Simulation summary

LaTiY2O6 (space group P3m1) by SevenNet-l3i5 (machine-learned potential) (remark: without LO-TO splitting) -> highest-frequency Γ mode without LO–TO splitting 531 cm⁻¹
Ni2Cu3Al3 (space group P-6m2) by MACE-MPA-0 (machine-learned potential) (remark: without LO-TO splitting) -> highest-frequency Γ mode without LO–TO splitting 361 cm⁻¹
NbCoPb (space group F-43m), +1.5% biaxial strain in the (110) plane by DFT-PBEsol (remark: without LO-TO splitting) -> highest-frequency Γ mode without LO–TO splitting 240 cm⁻¹
Hf2SnGeO8 (space group Cmmm), -0.5% biaxial strain in the (001) plane by DFT-PBEsol (remark: without LO-TO splitting) -> highest-frequency Γ mode without LO–TO splitting 791 cm⁻¹
TiSi2C3 (space group P63mc) by DFT-PBE (remark: without LO-TO splitting) -> highest-frequency Γ mode without LO–TO splitting 840 cm⁻¹
MgYAuPb (space group F-43m), +2% biaxial strain in the (001) plane, other dimensions held by SevenNet-0 (machine-learned potential) (remark: without LO-TO splitting) -> highest-frequency Γ mode without LO–TO splitting 159 cm⁻¹
Ba2ZrSnO6 (space group P4/mmm), +2.4% biaxial strain in the (001) plane by DFT-PBEsol (remark: without LO-TO splitting) -> highest-frequency Γ mode without LO–TO splitting 743 cm⁻¹
InGa5P3As3 (space group Pm) by MACE-MPA-0 (machine-learned potential) (remark: without LO-TO splitting) -> highest-frequency Γ mode without LO–TO splitting 348 cm⁻¹
Sr2CdFeO4 (space group I4/mmm) by PET-OMat-S (machine-learned potential) (remark: without LO-TO splitting) -> highest-frequency Γ mode without LO–TO splitting 543 cm⁻¹
GaAlBN3 (space group P3m1), at 7.5 GPa by PET-MAD-S 1.6 (machine-learned potential) (remark: without LO-TO splitting) -> highest-frequency Γ mode without LO–TO splitting 1142 cm⁻¹
CSi5N8 (space group I-4) by GFN1-xTB (tight binding) (remark: without LO-TO splitting) -> highest-frequency Γ mode without LO–TO splitting 829 cm⁻¹
MgCd2ZnO4 (space group R3m) by DFT-PBEsol (remark: without LO-TO splitting) -> highest-frequency Γ mode without LO–TO splitting 599 cm⁻¹
AuScZn2 (space group Fm-3m) by DFT-PBEsol (remark: without LO-TO splitting) -> highest-frequency Γ mode without LO–TO splitting 250 cm⁻¹
GeSi7 (space group Cmm2), at 4.5 GPa by DFT-PBE (remark: without LO-TO splitting) -> highest-frequency Γ mode without LO–TO splitting 546 cm⁻¹
LaMnCrGe2 (space group I-4m2) by PET-OMat-S (machine-learned potential) (remark: not the ground state; without LO-TO splitting) -> highest-frequency Γ mode without LO–TO splitting 267 cm⁻¹
CaO, +1% biaxial strain in the (001) plane by PBEsol+D4 (remark: without LO-TO splitting) -> highest-frequency Γ mode without LO–TO splitting 295 cm⁻¹; vs measured: unstrained CaO (Fm-3m): highest zone-centre phonon 311 cm⁻¹